Computed values

evGW0@r2SCAN gives NaMoAl2F6 [Fm-3m] (on the lattice of NaMoTl2F6) a calculated band gap of 3.0 eV. HSE06 predicts that BaSrMg4Ag6 [P6/mmm, no. 191] (+1.5% isotropic strain within the (10-10) plane) has a calculated band gap of 0.0 eV. PBEsol gives W3Ta2C5 [P-6m2, no. 187] a calculated band gap of 0.0 eV. r²SCAN gives monoclinic BaBiO3 [C2/m] (+2% biaxial strain in the (001) plane) a calculated band gap of 0.3 eV. MS1 predicts that TaZnGa2 [P4/mmm, no. 123] has a calculated band gap of 0.0 eV. M05-2X predicts that Sb3ScSe2S2Te2 [Cm, no. 8] has a calculated band gap of 3.0 eV. HISS gives ScCu5 [F-43m, no. 216] a calculated band gap of 0.0 eV. LDA gives Hg5S2Se2Te [I-4m2] a calculated band gap of 0.0 eV. HSE06 predicts that La2RhCuC [P4/mmm, no. 123] has a calculated band gap of 0.0 eV. HSE06 gives ordered AlP0.2Sb0.8 [Imm2, no. 44] a calculated band gap of 1.4 eV. LDA predicts that YCu2Pb [Fm-3m, no. 225] has a calculated band gap of 0.0 eV. HSE06 predicts that YSbO2S [P3m1, no. 156] has a calculated band gap of 2.8 eV. HISS gives HgNi [Pm-3m, no. 221] ((001) in-plane biaxial strain of -2.25%, no out-of-plane cell relaxation) a calculated band gap of 0.0 eV. r²SCAN gives Li2MgSnSe4 [P2/m, no. 10] a calculated band gap of 0.2 eV. In experiments on Li2MgSnSe4 (orthorhombic diamond-like, Pmn21), the band gap is 2.62 eV (powder, 300 K, UV-vis-NIR diffuse reflectance). r2SCAN50 predicts that CsTaO3 [Pm-3m] has a calculated band gap of 6.1 eV. rVV10 predicts that SnP [R3m, no. 160] (remark: doubtful: it relaxed to a cell whose proportions differ from the given one's by over 8%) has a calculated band gap of 0.0 eV. HSE06 predicts that 2H-CuGaO2 has a calculated band gap of 2.4 eV. Experiment gives CuGaO2 (delafossite) an optical gap of 3.6 eV (direct absorption edge). PBEsol+DMFT gives ZrNbAlC [P-6m2, no. 187] a calculated band gap of 0.0 eV. LDA (VWN) gives Ba2Lu2O5 [P4/mmm, no. 123] (at a pressure of 12 GPa) a calculated band gap of 1.7 eV. PBEsol gives TaPt2 [Immm, no. 71] (+2.4% shear, axes [100] and [010]) a calculated band gap of 0.0 eV. r²SCAN predicts that W2MoGeC4 [P3m1, no. 156] (+0.5% isotropic strain within the (11-20) plane) has a calculated band gap of 0.0 eV. r²SCAN gives Ta2V3N5 [P-6m2, no. 187] a calculated band gap of 0.0 eV. HSE12 gives AgCuZnSiSe4 [I-4, no. 82] a calculated band gap of 1.8 eV. MN12-SX predicts that Sr2CdO3 [Immm, no. 71] has a calculated band gap of 3.3 eV. LDA predicts that Mg2Si2PSbAs2 [C2, no. 5] has a calculated band gap of 1.1 eV. r2SCAN+SOC gives Zr2AgCu [P4/mmm, no. 123] a calculated band gap of 0.0 eV. B1WC predicts that ordered Rb0.5K1.5O [P-4m2, no. 115] has a calculated band gap of 2.9 eV. LDA predicts that La2MgScNi4Ga4 [C2/m, no. 12] has a calculated band gap of 0.0 eV. HSEsol predicts that Sc2ZrAg3 [P4/mmm, no. 123] has a calculated band gap of 0.0 eV. PBEsol+DMFT predicts that NbPt2Ge3 [Pm, no. 6] has a calculated band gap of 0.0 eV. r²SCAN predicts that hcp Pb [P6_3/mmc, no. 194] (starting from hexagonal close packing) has a calculated band gap of 0.0 eV. Experimentally, Pb (Fm-3m) has a band gap of 0 eV (a metal, no gap). HSE06 gives HfTiV2Ge2 [I4mm, no. 107] a calculated band gap of 0.0 eV.